face-centered cubic Ir / DFT (PBEsol) / DOS near E_F (about ±0.4 eV): 0.932 states/eV per atom / Drude plasma energy ħω_p averaged over directions: 10.68 eV / mean ρ_0 × λ over crystal directions: 3.680 10⁻¹⁶ Ω m² [expt.: Ir (Fm-3m): product of resistivity and mean free path = 3.8 10⁻¹⁶ Ω m² (film, 295 K, by Fuchs' model, Fuchs-Sondheimer fit of resistivity against thickness)]
Ag₃Li (P6₃/mmc) / WC / DOS near E_F (about ±0.4 eV): 0.288 states/eV per atom
AgMgY (P6₃/mmc) / vdW-DF-cx / DOS near E_F (about ±0.4 eV): 0.798 states/eV per atom
HfNbVTiSi8 (Cm), 1 + 1 superlattice / DFT-LDA / DOS near E_F (about ±0.4 eV): 0.457 states/eV per atom
rock-salt ZrN (Fm-3m) / DFT (PBEsol) / DOS near E_F (about ±0.4 eV): 0.321 states/eV per atom
As₂Cd₂Eu (P3̄m1) / DFT-LDA / DOS near E_F (about ±0.4 eV): 0.551 states/eV per atom / near-E_F spin polarization: 75.11 % / maximum local spin moment: 6.767 μB
ordered Hf₀.₅Zr₀.₅NbN₂ (Pmm2), 1 + 1 superlattice / r2SCAN meta-GGA / DOS near E_F (about ±0.4 eV): 0.367 states/eV per atom
cubic LaO₃Ti (Pm3̄m) / revTPSS / DOS near E_F (about ±0.4 eV): 0.409 states/eV per atom